- HfZrNb2Se6Te2 (space group Pm): rVV10 volume 25.4 Å³ per atom
- Zr4Ag3Pd5Sn4 (space group P-43m): optB88-vdW (remark: doubtful: it includes the strain energy of another functional's geometry) formation energy -0.40 eV per atom
- TiVRhGa (space group F-43m), (110) surface, 4.3 Å film: MACE-MPA-0 (machine-learned potential) surface energy 1.73 J/m²
- NiBiSe (space group P213), (001) surface, 12.3 Å film: PET-OMat-S (machine-learned potential) surface energy 0.39 J/m²
- TiAlNb2C4 (space group C2/m), (010) surface, 6.2 Å film: HSE work function 3.77 eV
- Ti10PdSb5 (space group C2): HSEsol density of states within about 0.4 eV of the Fermi level 0.544 states/eV per atom
- γ-TiAl, substitutional As on the Al site (AsAl), with 4.17% arsenic: GGA-PBEsol density of states within about 0.4 eV of the Fermi level 0.862 states/eV per atom
- ordered Ta0.5Nb1.5S5 (space group P1): r²SCAN hole mass (harmonic mean over directions) 0.517 m_e, energy of mixing from Ta2S5 and Nb2S5 in the C2/c structure 0.309 meV/atom
- Heusler NbRu2Al, substitutional W on the Nb site (WNb), 1 out of 8: HSE substitution energy 1.70 eV
- Ta2CoAl3 (space group P63/mmc), neutral O interstitial (O_i), 36 atoms/cell: GGA-PBEsol density of states within about 0.4 eV of the Fermi level 0.635 states/eV per atom
- FePt3Ni4 (space group Immm), (010) facet, film 9.4 angstroms in thickness: HSE (remark: doubtful) spin polarisation near the Fermi level -17.00 %
- CoAsS (space group Pmn21), (010) facet, film 9.1 angstroms in thickness: PBEsol+DMFT largest lasting moment of a d shell in the paramagnet 0.319 μB, largest instantaneous moment of a d shell 1.427 μB, mass enhancement of the quasiparticles 1.437
- Zr2TaMoC4 (space group P1), substitutional Sc on the Ta site (ScTa), 1 out of 4: MS0 (remark: doubtful: it includes the strain energy of another functional's geometry) substitution energy -0.59 eV
- MgGa2SnAs4 (space group I-42m), substitutional Al on the Ga site (AlGa), 1 out of 8: r2SCAN+D3(BJ) (remark: doubtful: it includes the strain energy of another functional's geometry) substitution energy -0.35 eV
- Ir4Sn3Pb (space group Imm2): r²SCAN mean distance from Pb to its 6 nearest neighbours 2.772 Å
- Zr6PdTe2 (space group P31m), neutral Zr vacancy (VZr) (12-fold site), 27-site supercell, all Δμ = 0 relative to the elemental phases: r²SCAN formation energy 2.11 eV
- Mg2RhAu (space group P4/mmm), (110) facet, film 11.4 angstroms in thickness: r²SCAN surface energy 1.28 J/m²
- α-TcCl3: r2SCAN+D3(BJ) lattice constant a 10.16 Å, lattice constant c 20.47 Å; vs experimental value: a = 10.104, c = 20.12 Å (140 K, diffraction)
- Ti3NbRu3Co (space group Amm2), substitutional Mn on the Co site (MnCo), 1 out of 4: DFT-LDA (remark: doubtful: it includes the strain energy of another functional's geometry) substitution energy -0.31 eV
- TaNb2Ge2 (space group P4/mbm), (100) surface, 10.2 Å film: GGA-PBEsol density of states within about 0.2 eV of the Fermi level 0.565 states/eV per atom
- MgCu6Al (space group P-6m2): rev-vdW-DF2 density of states within about 0.4 eV of the Fermi level 0.289 states/eV per atom
- Ag2GeS2Se (space group Cmc21), (110) facet, film 18.0 angstroms in thickness: HSE calculated smallest direct gap 1.837 eV
- BaPt3Ni2 (space group P6/mmm), neutral Ba vacancy (VBa), 36-site supercell, all Δμ = 0 relative to the elemental phases: SOGGA11 (remark: doubtful: it includes the strain energy of another functional's geometry) formation energy 4.26 eV
- Cd3SeTe2 (space group Cc), substitutional Sb on the Se site (SbSe), 1 out of 6: DSH calculated widest gap near the Fermi level 1.001 eV, calculated gap between filled and empty levels 0.000 eV
- rhombohedral BiFeO3 (space group R3c), substitutional Li on the Bi site (LiBi), 1 out of 8: r²SCAN net spin moment of the cell 2 μB, largest spin moment on one atom 3.879 μB
- GaAl4PSb4 (space group Cm), neutral Al vacancy (VAl) (next to 4 Sb), 30 atoms/cell: TASK calculated widest gap near the Fermi level 0.674 eV, calculated gap between filled and empty levels 0.000 eV
- W3Ni2N (space group P4132), substitutional O on the N site (ON), 1 out of 4: r²SCAN substitution energy -0.35 eV
- Ba3Zn4Ge2 (space group C2/m), neutral Ge vacancy (VGe), 27-site supercell, all Δμ = 0 relative to the elemental phases: r2SCAN+SOC (remark: doubtful: it includes the strain energy of another functional's geometry) formation energy 1.94 eV
- Rh2NiAl (space group P4/mmm), substitutional Si on the Al site (SiAl), 1 out of 8: GGA-PBEsol lattice constant a 4.073 Å, lattice constant c 3.017 Å, mean distance from the doped site to its 8 nearest neighbours 2.482 Å, change in volume per atom -0.356 %
- TiAgCuAl (space group P4mm): PET-OMAD-S (machine-learned potential) elastic constant C44 82.22 GPa, Poisson's ratio (Hill average) 0.296, longitudinal speed of sound in a polycrystal 5.277 km/s, transverse speed of sound in a polycrystal 2.842 km/s, elastic Debye temperature 385.8 K
- VNi2Zn (space group P4/mmm): r2SCAN+rVV10 formation energy -0.23 eV per atom
- ScAuAg (space group P4/mmm), (110) surface, 9.9 Å film: HSE work function 4.10 eV